[DFT-r2SCAN] BaCaSiO4 in P3m1: atomic volume = 14.6 Å^3/atom [experimental value: BaCaSiO4 (P63mc): volume 13.17 Å³/atom (diffraction)]
[r2SCAN+rVV10] Sb2Te2S in Pm: ΔEf = -0.16 eV atom⁻¹
[r2SCAN+rVV10] Cs2MnFeCl6 in C2/m: maximum local magnetic moment = 4.38 Bohr magnetons, μ_0M_s = 0.22 T, energy by which FM order is favored over the best competing order = -43.3 meV per magnetic atom
[r2SCAN+U] KTiF4 in P4/mmm: net spin moment = 0.00 μB per atom
[PBE+U] Ba4CoO5 in P4/nmm: maximum local magnetic moment = 2.44 Bohr magnetons, μ_0M_s = 0.00 T, energy by which FM order is favored over the best competing order = -49 meV per magnetic atom
[DFT-r2SCAN] Fe3Co5C in R3m: net spin moment = 1.79 μB per atom
[r2SCAN+U] FePdPt2O6 in Cmmm: calculated minimum direct band gap = 0.93 eV
[r2SCAN+U] Rb2CoPdF6 in Fm-3m: volumetric mass density = 5.01 g/cm^3, energy relative to competing phases = 4 meV/atom
[DFT-r2SCAN] HgTa2O6 in R32: atomic volume = 13.1 Å^3/atom
[r2SCAN+rVV10] Cs4I3Cl in P4/mmm: volumetric mass density = 4.51 g/cm^3, cohesive energy of the solid = 3.01 eV atom⁻¹
[DFT-r2SCAN] Na2AuBi in Cmcm: net spin moment = 0.00 μB per atom
[DFT-HSE06] Cu3AlS4 in P3m1: calculated energy gap = 0.00 eV
[DFT-PBE] α-tungsten silicide: bulk elastic modulus = 219 GPa [experimental value: bulk modulus 222 GPa]
[r2SCAN+U] CaLa2CoO6 in R-3 (remark: the magnetic order is undecided): maximum local magnetic moment = 1.01 Bohr magnetons, μ_0M_s = 0.09 T, energy by which FM order is favored over the best competing order = 0.0 meV per magnetic atom
[DFT-r2SCAN] PbGeO4 in Cmmm: atomic volume = 11.6 Å^3/atom
[DFT-PBE] Cr2CN in P-6m2: ΔEf = -0.32 eV atom⁻¹
[DFT-r2SCAN] Cs3V2O3(O2)F5 in P-1: atomic volume = 19.5 Å^3/atom
[r2SCAN+rVV10] KNaFe2Se4 in I-4: ΔEf = -0.77 eV atom⁻¹
[DFT-HSE06] Ge2SeS3 in Pc: calculated energy gap = 3.21 eV
[r2SCAN+U] lanthanum dititanate in I4/mmm: ΔEf = -3.58 eV atom⁻¹
[DFT-HSE06] La2GeI2 in Pmc21: calculated energy gap = 0.00 eV
[r2SCAN+rVV10] AgInSnSe4 in Imma: atomic volume = 25.7 Å^3/atom
[r2SCAN+rVV10] NaCuFe2Se4 in Cm: atomic volume = 23.9 Å^3/atom
[DFT-r2SCAN] LuIrSe3 in R-3: atomic volume = 22.6 Å^3/atom